| Crystal | Symmetry | System | Method | Remark | Result | observed |
|---|---|---|---|---|---|---|
| Ga3AlP3N | Amm2 | - | PET-OMAD-S (machine-learned potential) | without LO-TO splitting | highest Γ-point phonon frequency 457 cm-1 | - |
| TaRu2RhAl2 | P4mm | - | HSE06 | - | E_form -0.94 eV per atom | - |
| KRb2BP2 | I4/mmm | - | r2SCAN | - | lowest ω_opt(Γ) (< 0 if imaginary) -47.74 cm-1 | - |
| PbF3 | Fm-3m | - | HSE06 | - | theoretical bandgap 3.49 eV | - |
| CdHg2ZnTe3S | #6 | - | PBEsol | - | K0 46 GPa | - |
| PbS2 | Fd-3m | on the lattice of SnS2 | PBEsol | doubtful: the gap is so narrow that the bands may be crossed or inverted | theoretical lowest direct band-gap energy E_dir 0.214 eV | - |
| Ti2H | #12 | - | HSE06 | - | V/N 11.8 Å³/atom | - |
| Cs2NaAsBr2Cl4 | #139 | - | DD-PBE0 | - | theoretical bandgap 4.66 eV | - |
| Mg2ZnCdSn2O8 | #44 | - | optB86b-vdW | - | theoretical lowest direct band-gap energy E_dir 1.923 eV | - |
| La2AlGaO6 | #148 | - | r2SCAN | doubtful | mh* (harmonic average over directions) 1.638 m_e | - |
| CaLi2 | #227 | - | PET-MAD-S 1.6 (machine-learned potential) | - | V/N 28.5 Å³/atom | volume = 28.94 Å³/atom (diffraction) |
| Al4CS4 | #36 | - | r2SCAN | - | mh* (harmonic average over directions) 0.848 m_e; highest Γ-point phonon frequency of the simulation cell 737.7 cm-1 | - |
| theta-Al2O3 | - | at 3 gigapascals | PET-OMAD-S (machine-learned potential) | - | V/N 9.3 Å³/atom | Al2O3 (C2/m) at ambient pressure: volume = 9.37 Å³/atom (diffraction) |
| FrRb2Ag3As2 | #166 | in the FrRb2Ag3P2 lattice | r2SCAN | - | lowest ω_opt(Γ) (< 0 if imaginary) 47.01 cm-1; ε∞ (isotropic average) 6.891; static refractive index n(0) averaged over directions 2.625 | - |
| GeSbTe3 | R-3 | - | optB88-vdW | - | E_form -0.09 eV per atom | - |
| VInAsF6 | #143 | in the VInSbF6 lattice | r2SCAN | - | lowest ω_opt(Γ) (< 0 if imaginary) 78.27 cm-1 | - |
| NiAs2 | #15 | - | r2SCAN | doubtful | electron effective mass m* 0.63 m_e | - |
| GaAlB2N4 | R3m | at 5 GPa | r2SCAN+rVV10 | - | theoretical bandgap 3.17 eV | - |
| Pd3WS3Se2 | Cm | - | r2SCAN | - | avg. NN distance at the W site (3 neighbors) 2.383 Å | - |
| GaNbO4 | #30 | - | M06 | - | theoretical bandgap 5.57 eV | - |
| ZrN | P-62m | +2.4% biaxial strain in the (0001) plane | PET-OMAD-S (machine-learned potential) | without LO-TO splitting | highest Γ-point phonon frequency 602 cm-1 | - |
| NaCaCdSb | F-43m | on the lattice of NaCaCdBi | HSE06 | - | theoretical lowest direct band-gap energy E_dir 0.253 eV | - |
| normal spinel MgAl2O4 | - | -1.5% axial strain in the [111] direction | HSEsol | - | theoretical lowest direct band-gap energy E_dir 7.098 eV | - |
| YGa4AlN6 | #156 | - | r2SCAN+D3(BJ) | - | V/N 12.1 Å³/atom | - |
| In3AlP2 | Ibam | - | PBEsol | - | electronic density of states near the Fermi level (within about 0.4 eV) 0.254 states/eV per atom | - |
| YV2Ga2 | #139 | at 5 gigapascals | LDA | - | electronic density of states near the Fermi level (within about 0.2 eV) 0.957 states/eV per atom | - |
| GaB2N2P | #119 | -0.5% (110) biaxial strain | SevenNet-0 (machine-learned potential) | doubtful: it relaxed to a cell whose proportions differ from the given one's by over 8% | V/N 9.5 Å³/atom | - |
| ilmenite-type ZnGeO3 | R-3 | - | r2SCAN | - | V/N 9.9 Å³/atom | - |
| TiRuIrPt | #47 | - | BEEF-vdW | - | electronic density of states near the Fermi level (within about 0.2 eV) 0.832 states/eV per atom; average electron speed at the Fermi level 4.196 10⁵ m/s | - |
| Cs2Li2MgZnS4 | C222 | - | r2SCAN | - | E_form -1.48 eV per atom | - |
| HgZnSi2Bi4 | #82 | - | r2SCAN | - | V/N 32.2 Å³/atom | - |
| Sn3Ge4C | #156 | -1% axial strain in the [0001] direction | HSE06 | - | theoretical bandgap 0.00 eV | - |